Simulation summary

formula, symmetry, case, theory, volume [Å³/atom], measured
monoclinic FeTeS, No. 14, +1% uniaxial strain along [010], PBE, 17.4, -
orthorhombic SiC, No. 51, at 4 GPa, PBE, 10.5, SiC (R3m) at ambient pressure: volume 10.35 Å³/atom (diffraction)
A15 Mo3Ga, -, +1.5% uniaxial strain along [001], r²SCAN, 15.2, "unstrained Mo3Ga (Pm-3n): volume 15.05 Å³/atom (45 K, diffraction)"
monoclinic Cd2Zn6S7Se, No. 8, -0.75% biaxial strain in the (010) plane, PBEsol, 20.8, -